hexagonal AgGdGe (P6̄2m, no. 189) (+1.6% biaxial strain parallel to (0001)) was studied in DFT (LDA), where its net moment equals 2.34 μB per atom.
trigonal Cd₂SeTe (P3m1, no. 156) (-1.5% biaxial strain parallel to (0001)) was studied in PBE+D3+SOC, where its theoretical band gap equals 0.00 eV.
Within DFT-PBE, rhombohedral OsNbLi₂O₆ (R3, no. 146) (-1.6% biaxial strain parallel to (0001)) is found to have a spin polarisation near the Fermi level of 42.48 %, a largest spin moment on one atom of 1.554 μB, an energy relative to the unstrained cell of 4.113 meV/atom and a mean in-plane stress, positive in tension of -3.553 GPa.
Within MACE-MPA-0 (machine-learned potential), hexagonal ZnCaO₂ (P6̄m2, no. 187) is found to have an elastic constant C44 of 55.35 GPa.
O3-VNaS₂ (R3̄m, no. 166) was studied in DFT-PBEsol (remark: not the ground state), where its density equals 3.280 g/cm³, its mean distance to the nearest neighbour equals 2.520 Å, its lattice constant a equals 3.526 Å, its lattice constant c equals 19.48 Å and its mean distance from the V site to its 6 nearest neighbours equals 2.426 Å. Experimentally, VNaS2 (R-3m) has a = 3.57, c = 19.65 Å (α-NaFeO2 type, hexagonal axes).
tetragonal Ti₃CaBa₂O₉ (P4/mmm, no. 123) was studied in DFT-PBEsol, where its lowest optical phonon at the zone centre (negative if imaginary) equals -157.0 cm⁻¹.
Within DFT-HSE06, GeSi5 (C2/m) is found to have a theoretical smallest direct gap of 1.280 eV.
Within GW (G0W0 from PBE), rhombohedral MgSiN₂ (R3m, no. 160) is found to have a theoretical smallest direct gap of 3.134 eV. Experimentally, MgSiN2 (Pna21) has a smallest direct gap of 6.35 eV (film, optical transmittance).
Within GFN1-xTB (tight binding), NbWMo2S8 (Pmm2) is found to have a density of states within about 0.4 eV of the Fermi level of 0.293 states/eV per atom, a shear modulus (Hill average) of 23.71 GPa and a Young's modulus (Hill average) of 62.05 GPa.
tetragonal PbTiSr₂O₆ (P4/mmm, no. 123) (at 7.5 GPa) was studied in PET-OMAD-S (machine-learned potential), where its volume equals 12.8 Å³ per atom.
Within DFT-PBE, a sheet of VTe2 is found to have a work function of 4.57 eV.
Within DFT-PBEsol, rhombohedral AlScO₃ (R32, no. 155) (uniaxially strained by -2% along [0001]) is found to have a hole mass (harmonic mean over directions) of 1.108 m_e, an energy relative to the unstrained cell of 3.392 meV/atom and a uniaxial stress, positive in tension of -5.089 GPa.
Within GFN1-xTB (tight binding), tetragonal ZrSi₅N₈ (I4̄, no. 82) (remark: doubtful) is found to have a hole mass (harmonic mean over directions) of 3.223 m_e.
Within SCAN, hexagonal TiSiC₂ (P6₃mc, no. 186) is found to have a volume of 11.7 Å³ per atom.
Within WC, trigonal AuCu₂Cl₃ (P3̄m1, no. 164) is found to have a theoretical band gap of 0.00 eV.
Ru3Rh (P-6m2) (-1% biaxial strain in the (0001) plane) was studied in PET-MAD-S 1.6 (machine-learned potential), where its volume equals 13.4 Å³ per atom.
Within DFT-PBEsol, wurtzite InP (P63mc) (+2.4% uniaxial strain along [0001]) is found to have a theoretical smallest direct gap of 0.443 eV. Experimentally, InP (P63mc) has a band gap of 1.42 eV (nanostructure, 300 K, photoluminescence).
Within DFT (LDA), trigonal MoNbHf₂N₄ (P3m1, no. 156) is found to have a volume of 10.7 Å³ per atom.
B2 AlRu (Pm3̄m, no. 221) was studied in DFT (LDA), where its density of states within about 0.2 eV of the Fermi level equals 0.753 states/eV per atom and its mean Fermi velocity equals 5.819 10⁵ m/s.
rhombohedral Ge₃Sn₃N₈ (R3̄m, no. 166) (-1% biaxial strain parallel to (112̄0)) was studied in HSE06@PBE, where its theoretical band gap equals 1.66 eV.
Within DFT-r2SCAN, orthorhombic Ga₆InAlSb₆As₂ (Imm2, no. 44) (uniaxially strained by -1.6% along [010]) is found to have an energy relative to the unstrained cell of 1.874 meV/atom and a uniaxial stress, positive in tension of -1.370 GPa.
Within DFT-r2SCAN, orthorhombic PbSi₄CGe₄ (Imm2, no. 44) is found to have a density of 5.017 g/cm³, a mean distance to the nearest neighbour of 2.313 Å, a lattice constant a of 3.778 Å, a lattice constant b of 3.915 Å, a lattice constant c of 27.84 Å and a mean distance from the Pb site to its 2 nearest neighbours of 2.371 Å.
LaFeSc2O6 (I-42m) was studied in DFT-PBEsol (remark: not the ground state), where its hole mass (harmonic mean over directions) equals 0.914 m_e and its largest spin moment on one atom equals 3.901 μB.
Within MACE-MPA-0 (machine-learned potential), rhombohedral Sn₂HgCaLi₄ (R3̄m, no. 166) is found to have a lowest optical phonon at the zone centre (negative if imaginary) of 26.82 cm⁻¹.
Within DFT-PBEsol, monoclinic V₃AlO₆ (Pm, no. 6) is found to have a net moment of 0.46 μB per atom.
Within r2SCAN0, tetragonal TaYO₄ (P4̄m2, no. 115) (at 6 GPa) is found to have a theoretical smallest direct gap of 5.455 eV. In the lab, TaYO4 (C2/c) at ambient pressure shows a band gap of 5.0 eV (transmittance).
Within HSE06@PBE, monoclinic Ga₂InN₃ (Cm, no. 8) (Cm configuration, 50% heteroatomic pairs) is found to have a theoretical band gap of 1.77 eV.
Within DFT (LDA), delta-WN is found to have a density of states within about 0.2 eV of the Fermi level of 0.477 states/eV per atom, a mean Fermi velocity of 7.483 10⁵ m/s, a shear modulus (Hill average) of 191.6 GPa, a Young's modulus (Hill average) of 499.8 GPa, an elastic constant C11 of 717.0 GPa and an elastic constant C12 of 215.4 GPa. Measurements on WN (phase not stated) find a Young's modulus of 390 GPa (single crystal).
Within DFT-PBE, trigonal AlScLi₂O₄ (P3̄m1, no. 164) is found to have a lowest optical phonon at the zone centre (negative if imaginary) of -169.3 cm⁻¹, a mean electronic relative permittivity of 3.441, a long-wavelength refractive index (mean over directions) of 1.855 and a birefringence (extraordinary less ordinary index) of -0.212.
Within DFT-r2SCAN, trigonal SnSSe (P3̄m1, no. 164) (lattice parameters set to WSSe values) is found to have a density of states within about 0.2 eV of the Fermi level of 0.457 states/eV per atom.
tetragonal InBiPbTe₄ (I4̄m2, no. 119) was studied in DFT-r2SCAN, where its energy of formation equals -0.24 eV per atom.
diamond cubic Si (Fd3̄m, no. 227) was studied in DFT-PBEsol, where its shear modulus (Hill average) equals 61.58 GPa, its Young's modulus (Hill average) equals 151.6 GPa, its elastic constant C11 equals 156.7 GPa, its elastic constant C12 equals 62.40 GPa and its elastic constant C44 equals 73.62 GPa. When it is measured, the shear modulus is 64.5 GPa, the Young's modulus is 162 GPa, the C11 is 166 GPa (diamond, ultrasonic wave propagation), the C12 is 64 GPa (cubic, single crystal, 298 K) and the C44 is 79.6 GPa (cubic, single crystal, 298 K).